Simulation summary

DFT-PBEsol predicts that a (10-10) thin film of NbTaN2 (thickness: approx. 10 Å) has a calculated band gap of 0.00 eV. B3PW91 gives Sn2Ge2SeS2Te in Pm a calculated band gap of 1.09 eV. DFT-PBE gives a (111) thin film of GaFe3 (ca. 8 Å thick, outermost iron exchanged for nickel) a calculated band gap of 0.00 eV. PW91 predicts that a (010) slab of sinoite (Si2N2O) (8.3 Å thick film) has a calculated band gap of 3.04 eV. DFT-PBE gives PbSiC2(11-20) in P3m1 (6.8 Å thick film) a calculated band gap of 0.34 eV. DFT-PBE gives AlLuO3 in R3c a calculated band gap of 5.38 eV. DFT (LDA) gives Pb4Pt in Ccce a calculated band gap of 0.00 eV. In experiments on Pb4Pt (tetragonal, related to C16, P4/nbm), the band gap is 0 eV (a metal, no gap). revPBE gives rhombohedral CsGeBr3 a calculated band gap of 1.53 eV. SCAN gives β-GaLiO2 a calculated band gap of 3.79 eV. In the lab, GaLiO2 (Pna21) shows a band gap of 5.6 eV (orthorhombic). HSE06@PBE gives phase V Na2SO4 a calculated band gap of 6.77 eV. WC gives Si3GeC2 in Pm a calculated band gap of 0.00 eV. LDA (VWN) gives a 2D sheet of SnSSe in P-3m1 (2 ML) a calculated band gap of 0.74 eV. Experiment gives SnSSe (alloy, P-3m1) a band gap of 1.59 eV (nanostructure, diffuse reflectance). PBE+D3(BJ) gives a 2D sheet of PtZrS2Se2 in Pm (4 ML) a calculated band gap of 0.26 eV. HSE06@PBE gives the (11-20) surface of LaYO3 in P3m1 (3.8 Å film) a calculated band gap of 4.30 eV. PW91 predicts that the (100) surface of PtRu2GaAl2 in Cmmm (10.6 Å film) has a calculated band gap of 0.00 eV. DFT-PBEsol predicts that In4NP2As(11-20) in R3m (6.1 Å thick film) has a calculated band gap of 0.57 eV. PBE0@PBE gives beta-Si3N4 a calculated band gap of 6.49 eV. In experiments on Si3N4 (amorphous), the band gap is 5.0 eV (approximate value). DFT-PBEsol predicts that TlCsI2(10-10) in P-3m1 (4.5 Å thick film) has a calculated band gap of 2.77 eV. DFT-PBEsol gives Ge(111) (13.1 Å layer with hydrogen surface passivation) a calculated band gap of 0.34 eV. DFT-r2SCAN predicts that GaInPAs in P3m1 has a calculated band gap of 0.29 eV. HSEsol gives GeBiSbSe4 in R3m (remark: doubtful: the step to a band edge, which was taken from another method's bands, may not hold here) a calculated band gap of 0.29 eV. PBE+D3(BJ) predicts that a sheet of Sn2GeSSe5 in Cm (1 layer) has a calculated band gap of 0.48 eV. DFT-PBEsol predicts that Sn2AuPd in P-3m1 has a calculated band gap of 0.00 eV. HSE06@PBE gives NaRbHI in P4mm a calculated band gap of 4.27 eV. DFT (LDA) gives the (001) surface of fcc Ir in Fm-3m (5.8 Å film) a calculated band gap of 0.00 eV. In experiments on bulk Ir (Fm-3m), the band gap is 0 eV (a metal, no gap). DFT-PBE predicts that SnGeO4(100) in Cmmm (13.1 Å thick film) has a calculated band gap of 0.66 eV. DFT-PBE predicts that In5P4As in R3m (remark: doubtful: the gap is so narrow that the bands may be crossed or inverted) has a calculated band gap of 0.10 eV. DFT-PBEsol gives SnSi2O6 in C2 a calculated band gap of 3.34 eV. BLYP predicts that Al2RhRu in P4/mmm has a calculated band gap of 0.00 eV. DFT-HSE06 predicts that Ge2BiSbTe5(010) in Cm (6.2 Å thick film) (remark: doubtful: differences from other cells or methods may come from unequal k-meshes, smearings or other settings) has a calculated band gap of 1.11 eV. DFT-PBE gives a (110) thin film of HfC (ca. 10 Å thick, outermost hafnium exchanged for niobium) a calculated band gap of 0.00 eV. DFT (LDA) predicts that a 2D sheet of Sn2TaS3Se3 in Cm (2 ML) has a calculated band gap of 0.00 eV.